Computed values

With r²SCAN, we obtain for a film with its surfaces parallel to the (11-20) planes of NiF3 (roughly 10 angstroms thick) a highest spin moment of any atom of 1.009 μ_B.
With HISS, we obtain for a neutral Rh-on-Hf antisite defect in tetragonal YHf2Rh3 [P4/mmm, tetragonal] (supercell size: 24 atoms) a DOS near EF (about ±0.4 eV) of 0.471 states/eV per atom.
With DFT-LDA, we obtain for Fe substituting for Co in MgCo2P2 [I4/mmm] (1 in 10) a DOS near EF (about ±0.4 eV) of 0.541 states/eV per atom.
Calculations on a neutral S-site vacancy in tetragonal ordered HgS0.5Se0.5 [I-42d, tetragonal] (32-atom cell, μi = μi(pure element)) with vdW-DF2 (remark: doubtful: it includes the strain energy of another functional's geometry) yield an energy of formation of -0.2 eV.
Calculations on the (10-10) surface of La2Rh3Zn [P63/mmc] (9.6 Å film) with HSE (remark: doubtful: it includes the strain energy of another functional's geometry) yield a surface formation energy of 1.3 J m⁻².
With r2SCAN+D4, we obtain for rhombohedral AgSCO3F3 [R-3, rhombohedral] a computed band-gap energy of 3.3 eV.
With vdW-DF3-opt2, we obtain for Pb substituting for Nb in BaNb2O6 [Pbam] (1 in 8) (remark: doubtful: it includes the strain energy of another functional's geometry) an energy of substitution of 8.8 eV.
With PET-MAD-S 1.6 (machine-learned potential), we obtain for tetragonal Mg2ZrSc5Ru4 [I4/mmm, tetragonal] a polycrystalline transverse sound velocity of 2.909 km s⁻¹ and a ΘD (elastic) of 359.3 K.
Calculations on hexagonal Y6PdBi2 [P-62m, hexagonal] with r2SCAN+D3(BJ)-ATM yield a heat of formation of -0.7 eV/atom.
Calculations on full-Heusler Co2FeAl with DFT-LDA yield a DOS near EF (about ±0.4 eV) of 0.552 states/eV per atom, a spin polarisation of the electronic states near the Fermi level of -19.75 % and a highest spin moment of any atom of 2.681 μ_B. Measurements on CoFe0.5Al0.5 (Pm-3m) find an ordered moment of 2.68 μB (film, 10 nm, for Fe, 300 K, XMCD sum rules).
Calculations on HfZrO [Cmmm] with MS-B86bl yield a DOS near EF (about ±0.4 eV) of 0.499 states/eV per atom.
With r2SCAN+SOC, we obtain for tetragonal Ta8Sn(100) [I4/mmm, tetragonal] (film 4.9 angstroms in thickness) a WF of 3.6 eV.
Calculations on NbS [P-3m1] with HSE yield a DOS near EF (about ±0.4 eV) of 0.479 states/eV per atom.
Calculations on an As dopant on a P site in rhombohedral Ba2AuP [R3m, rhombohedral] (1-in-7 replacement) with vdW-DF-cx yield a computed largest energy gap near the Fermi level of 0.748 eV and a computed energy of the lowest unoccupied state relative to the highest occupied state of 0.748 eV.
With GGA-PBEsol, we obtain for a Cl dopant on a Se site (site 4 of 4) in rhombohedral BeZn3Se4 [R3m, rhombohedral] (1-in-16 replacement) an energy of substitution of 1.4 eV.
Calculations on a Sb dopant on a B site in cubic AgBC4N4 [P-43m, cubic] (1-in-4 replacement) with GGA-PBEsol yield an energy of substitution of 4.0 eV.
With r2SCAN+rVV10, we obtain for Mn2FeAl3 [P4/mmm] a DOS near EF (about ±0.4 eV) of 0.660 states/eV per atom, a spin polarisation of the electronic states near the Fermi level of -33.45 % and a highest spin moment of any atom of 3.126 μ_B.
With PET-OMat-S (machine-learned potential), we obtain for a neutral Ag-site vacancy in cubic Mg2NiAg [Fm-3m, cubic] (32-atom cell, μi = μi(pure element)) an energy of formation of 0.7 eV.
Calculations on trigonal Ti8In2C3N3 [P-3m1, trigonal] with HSE yield a heat of formation of -1.2 eV/atom.
Calculations on orthorhombic LaAuZn2(001) [Cmcm, orthorhombic] (film 10.1 angstroms in thickness) with HSE yield a computed band-gap energy of 0.0 eV.
With HSE, we obtain for a Sn dopant on an Al site (site 1 of 2) in tetragonal ordered Ga0.2Al0.8As0.6Sb0.4 [I-4m2, tetragonal] (1-in-20 replacement) (remark: doubtful: it includes the strain energy of another functional's geometry) an energy of substitution of 1.8 eV.
Calculations on a Zn dopant on a Ge site in orthorhombic Ti5Ge2Bi [Fmmm, orthorhombic] (1-in-8 replacement) with r²SCAN yield a DOS near EF (about ±0.4 eV) of 1.005 states/eV per atom.
With GGA-PBEsol, we obtain for rhombohedral ScMoO2 [R-3m, rhombohedral] a C13 of 152.2 GPa, a C33 of 498.4 GPa, a C44 of 109.2 GPa, a νH of 0.307, a polycrystalline longitudinal elastic wave velocity vl of 7.306 km s⁻¹ and a polycrystalline transverse sound velocity of 3.852 km s⁻¹.
Calculations on HgZn2SSe2 [I-4m2] with SevenNet-l3i5 (machine-learned potential) (remark: without LO-TO splitting) yield a highest optical phonon frequency at Γ of 259 cm-1.